Simulation summary

Al2Rh3Tl (P4/mmm) was studied in PBEsol, where its G-modulus equals 68 GPa and its Young's modulus E equals 181 GPa.

Within r2SCANh, Ca16La7BeSb8O48 (P1) is found to have a volume of 13.7 Å³ per atom.

Within r2SCAN+rVV10, H2NaS3 (P1) is found to have a magnetic moment per atom of 0.00 μB per atom.

Within PBEsol, PtAs2 (Pa-3) is found to have a volume of 17.8 Å³ per atom. In experiments on it, the volume is 17.71 Å³/atom (diffraction).

Within r2SCAN, thiogallate-type cadmium thioaluminate is found to have a magnetic moment per atom of 0.00 μB per atom.

Within r2SCAN, La2Mg2O12SbSr2Ta(010) (P1) is found to have a surface energy γ of 1.48 J/m².

Co4LiP12 (Im-3) was studied in r2SCAN, where its enthalpy of formation equals -0.49 eV per atom.

Within r2SCAN+rVV10, Ag8Cd3MnS3SeSn4Te12 (Pm) is found to have a bulk elastic modulus of 46 GPa.

Within r2SCAN, Ag3Au2K (P6/mmm) is found to have a bulk elastic modulus of 68 GPa.

Within DD-RSH-CAM with spin-orbit coupling, Ca4MgTe5 (R-3m) is found to have a calculated bandgap of 2.54 eV.

Within r2SCAN, NiRh3 (I4/mmm) is found to have a calculated density of 11.67 g/cm³, an E_hull (compound itself excluded from the hull) of 16 meV per atom, an atomization energy per atom of 5.23 eV per atom and a density of states at the Fermi level of 1.05 per eV per atom.

Within r2SCAN+rVV10, Ca3C18F2 (P3m1) is found to have a calculated density of 2.60 g/cm³, an E_hull (compound itself excluded from the hull) of 56 meV per atom, an atomization energy per atom of 6.97 eV per atom and a density of states at the Fermi level of 0.17 per eV per atom.

Within G0W0@r2SCAN (with r2SCAN's spin-orbit coupling added), wurtzite MgTe (P63mc) is found to have a calculated min. direct gap (G0W0, incl. SOC) of 3.88 eV and a calculated offset of the smallest direct gap above the band gap in G0W0 with SOC of 0.00 eV.

Al2Sb4SnZn (I-4) was studied in HSE06, where its calculated bandgap equals 0.85 eV.

ClF47N8O16P8 (Amm2) was studied in r2SCAN, where its ε_elec from r2SCAN equals 1.92.

Within r2SCAN, O6ScTi2V(0001) (R3) (remark: may be polar) is found to have a surface energy γ of 1.48 J/m².

Within r2SCAN+rVV10, In2Mg (I4_1/amd) (spin-unpolarized) is found to have a G-modulus of 12.2 GPa and a Young's modulus E of 33.7 GPa.

Within HSE06, AlSSi (R-3m) is found to have a volume of 23.0 Å³ per atom.

Be2CdMgTe4 (Pc) was studied in HSE06, where its calculated bandgap equals 2.84 eV.

Within HSE06, AlNbRu2 (Fm-3m) is found to have a calculated bandgap of 0.19 eV.

rubidium peroxide (Rb2O2) (Immm) was studied in HSE06, where its calculated bandgap equals 3.27 eV.

Within r2SCAN, tantalum nitride (TaN) (R-3m) is found to have a volume of 10.7 Å³ per atom. Experiment gives TaN (P6/mmm) a volume of 11.28 Å³/atom (diffraction).

Within r2SCAN, orthorhombic strontium hafnate (Pnma) (remark: without LO-TO splitting) is found to have a top zone-centre optical mode of 814 cm-1.

Within HSE06+D3, GaSI (Pca21) is found to have a magnetic moment per atom of 0.00 μB per atom.

Within r2SCAN, LuNiSi2 (Cmcm) is found to have a G-modulus of 69 GPa and a Young's modulus E of 178 GPa.

Ba3N2O12Si6 (R-3) was studied in r2SCAN, where its G-modulus equals 43 GPa and its Young's modulus E equals 109 GPa.

EuSc4O6 (Cmcm) was studied in r2SCAN, where its bulk elastic modulus equals 161 GPa.

GeLuSe3 (P2_1/c) was studied in HSE06+D3, where its calculated minimum vertical gap between the valence and conduction bands equals 2.22 eV, its calculated electronic band gap E_g with SOC included equals 2.19 eV, its calculated density equals 6.95 g/cm³ and its E_hull (compound itself excluded from the hull) equals 58 meV per atom.

FHfLaMgO5Sr (P2_1) was studied in HSE06, where its calculated bandgap equals 6.40 eV.

Within r2SCAN+rVV10, GaIn4Mg10Na5Te20 (Pmn2_1) is found to have a calculated density of 4.06 g/cm³, an E_hull (compound itself excluded from the hull) of 23 meV per atom and an atomization energy per atom of 3.03 eV per atom.

O32Sb2Sn23Sr7(120) (P1) was studied in r2SCAN (remark: may be polar), where its surface energy γ equals 0.38 J/m².

Within r2SCAN, stannite-type Cu2SiTe4Zn(001) is found to have an E_vac − E_VBM of 4.66 eV.